Calculated properties

compound & symmetry & system & functional & mean atomic volume [Å3/atom] & experiment \\
\hline
K$_{4}$Zn$_{5}$W$_{6}$O$_{25}$ & R3 & - & r2SCAN & 21 & - \\
HfPd$_{6}$SnH & P4mm & non-spin-polarized & r2SCAN & 14 & - \\
Sc$_{3}$NbCN$_{3}$ & I$\bar{4}$3m & - & r2SCAN & 11 & - \\
Pt$_{4}$Zn$_{11}$Al & C2/m & - & r2SCAN & 14 & - \\
Ir$_{3}$Si & P4/mbm & non-spin-polarized & r2SCAN & 14 & - \\
Zr$_{2}$TeO$_{6}$ & P2$_{1}$/c & - & r2SCAN & 13 & - \\
Ba$_{3}$Pt$_{2}$ZnSi$_{3}$ & P$\bar{6}$2m & - & r2SCAN & 26 & - \\
BaV$_{4}$C$_{4}$ & Cmmm & - & r2SCAN & 14 & - \\
LiSrYMg3N4 & P21/m & - & r2SCAN & 13 & - \\
magnesium tantalate & P321 & - & r2SCAN & 11 & MgTa2O6 (P42/mnm): volume 11.38 Å³/atom (diffraction) \\
Ca$_{5}$TeSe$_{3}$S & R3m & - & HSE06+D3 & 25 & - \\
ScTi$_{3}$Sn$_{7}$SbO$_{16}$ & P2$_{1}$ & - & r2SCAN & 16 & - \\
TaReO$_{6}$ & P2$_{1}$ & - & r2SCAN & 13 & - \\
YHf$_{3}$N$_{5}$ & Cmcm & - & HSE06 & 13 & - \\
Ni$_{8}$Ge$_{7}$Si & Pm & - & r2SCAN & 13 & - \\
Li$_{2}$SrO$_{2}$ & P$\bar{3}$m1 & - & r2SCAN & 12 & - \\